## HfPd₆Cd [P4/mmm]
DFT (LDA) results
volume: 15.0 Å³/atom

## Y₂ZrN₃ [P3̄m1], external pressure of 12 GPa
HSE12s results
lowest optical phonon at the zone centre (negative if imaginary): 152.0 cm⁻¹

## Ca₂InIO₆ [R3]
DFT-PBEsol results
bulk modulus: 77 GPa

## Ti₃Cu [Pm3̄n], fixed Ti₃Pd cell
r2SCAN+SOC results
remark: doubtful: the average over energy may be far from the value at the Fermi level itself, and can even change the other way
density of states within about 0.2 eV of the Fermi level: 1.172 states/eV per atom

## LaCuAlGa₂ [Fmm2]
optB88-vdW results
remark: doubtful: it includes the strain energy of another functional's geometry
energy of mixing from LaCuGa3 and LaCuAl3 in the I4mm structure: 22.19 meV/atom

## Ta4CuNi2 [Cmmm]
HSEsol results
density of states within about 0.4 eV of the Fermi level: 0.667 states/eV per atom
highest zone-centre vibration of the computed cell: 323.5 cm⁻¹
energy of mixing from Ta4Cu3 and Ta4Ni3 in the P6/mmm structure: 20.94 meV/atom

## Cd4Pb2Se5Te [P3m1], at 0.5 GPa
DFT-HSE06 results
computed band gap: 0.97 eV

## SrLaAg₂Ge₂ [P3̄m1]
r2SCAN+SOC results
formation energy: -0.61 eV/atom

## Ti₃Co₄Zn [R3̄m]
DFT-r2SCAN results
density of states within about 0.2 eV of the Fermi level: 0.337 states/eV per atom
spin polarisation near the Fermi level: 87.73 %
largest spin moment on one atom: 1.136 μB

## Nb2PdSi2 [Immm], -1.5% uniaxial strain along [100]
HSE12s results
computed band gap: 0.00 eV

## Al₂Se₅ [I4/m]
SOGGA11-X results
computed band gap: 3.91 eV

## Be₂Zn₃CdSeS₃Te₂ [P1]
DFT-r2SCAN results
remark: doubtful
hole mass (harmonic mean over directions): 0.515 m_e

## TiVZn₄ [P4/mmm]
MACE-MPA-0 (machine-learned potential) results
volume: 14.4 Å³/atom

## Ca2Rh3Cd [R-3m]
DFT-PBEsol results
density of states within about 0.2 eV of the Fermi level: 0.926 states/eV per atom
shear modulus (Hill average): 43.28 GPa
Young's modulus (Hill average): 115.1 GPa
elastic constant C11: 178.0 GPa
elastic constant C12: 95.02 GPa
elastic constant C13: 69.66 GPa

## Fr₂AgScBr₂Cl₄ [I4/mmm]
DFT-PBEsol results
lowest optical phonon at the zone centre (negative if imaginary): 27.38 cm⁻¹
mean electronic relative permittivity: 3.885
long-wavelength refractive index (mean over directions): 1.971
birefringence (extraordinary less ordinary index): 0.080

## HfPt₂Au [I4/mmm]
r2SCAN+D3(BJ)-ATM results
density of states within about 0.2 eV of the Fermi level: 0.275 states/eV per atom
mean Fermi velocity: 7.154 10⁵ m/s

## YCo₂Si₂ [I4/mmm], fixed YAu₂Si₂ cell
optB88-vdW results
magnetic moment: 0.24 μB/atom

## ordered Ge₀.₂₅Sn₀.₆₂₅Si₀.₁₂₅ [Cmm2], -3% equibiaxial strain in (001)
DFT-HSE06 results
volume: 30.4 Å³/atom

## α′-Ga₂S₃ [Cc], uniaxial strain ε = -1.5% along [010]
PET-OMat-S (machine-learned potential) results
volume: 22.7 Å³/atom
experiment: unstrained Ga2S3 (Cc): volume 21.34 Å³/atom (294 K, diffraction)

## LuTaSe₄ [P2/c]
DFT-HSE06 results
formation energy: -1.20 eV/atom

## CuCrO₂ [Cmcm], external pressure of 6 GPa
DFT (LDA) results
magnetic moment: 0.00 μB/atom

## CrB-type NbB, (010) biaxial strain, ε_∥ = +4.5%, ε_⊥ = 0
DFT-HSE06 results
lowest optical phonon at the zone centre (negative if imaginary): 176.8 cm⁻¹

## anatase-type ZrO₂
PET-OMat-S (machine-learned potential) results
volume: 14.6 Å³/atom
experiment: ZrO2 (P21/c): volume 11.70 Å³/atom (diffraction)

## Ag₂RaSiS₄ [I4̄2m]
r2SCAN+D3(BJ) results
static dielectric constant: 9.6

## Y₂CuAu [Fm3̄m]
DFT (LDA) results
volume: 20.6 Å³/atom

## Zr₂Ni₂Ga [Cmmm]
DFT-PBEsol results
formation energy: -0.57 eV/atom

## K2NiF4-type Sr₂MnO₄
DFT-PBEsol results
remark: not the ground state
magnetic moment: 0.43 μB/atom

## TaIrCo [P6₃/mmc]
optB88-vdW results
remark: without LO-TO splitting
highest zone-center phonon: 234 cm-1

## Cs₂KTl₃I₆ [Cm]
SG4 results
electron effective mass: 0.38 m_e

## CaPdAuAg [I4̄m2]
DFT-r2SCAN results
volume: 18.7 Å³/atom

## kawazulite (Bi₂Te₂Se), shear strain of +3.6% between the [112̄0] and [11̄00] directions
rVV10 results
lowest optical phonon at the zone centre (negative if imaginary): 34.79 cm⁻¹

## Cs2RbK3At6 [Cm]
DFT-HSE06 results
volume: 54.8 Å³/atom